Formula, Space group, System, Method, Result, expt.
sodium lanthanum oxide, I41/amd, -, RPBE, formation energy per atom -2.58 eV/atom, -
CrI2Cl, -, two-dimensional (2D) nanosheet, hybrid DFT (HSE06), calculated bandgap 2.24 eV, -
indium phosphide(110) surface, -, film thickness 6.2 Å, HSE06@PBE, E_vac − E_CBM 4.44 eV, "electron affinity = 4.4 eV ((110) face, derived from the photoelectric threshold)"
ordered Al0.5Ga0.5P, P-4m2, "neutral vacant gallium site (Va_Ga) (site 2 of 2), 24-atom cell, μ_i = μ_i(pure element)", PET-OMat-S (machine-learned potential), formation energy 4.35 eV, -
rock salt yttrium nitride(110) surface, -, film thickness 10.3 Å, DFT (PBE), calculated bandgap 0.59 eV, bulk YN (Fm-3m): band gap = 1.5 eV
Be12Ti, C2/m, -, DFT (PBEsol), lattice constant a 8.418 angstrom; cell length b 7.315 angstrom; lattice constant c 4.165 angstrom, -
WTe2, -, "Nb substituting for W in a sheet, 25% Nb", DFT (PBEsol), DOS near E_F (about ±0.4 eV) 0.299 states/eV per atom, -
HfZr2TiO8, P-42m, "yttrium substituting for zirconium (Y_Zr), site fraction 1/4", DFT (PBE), net spin magnetic moment per cell 1 μB; maximum spin magnetic moment on a single atom 0.102 μB, -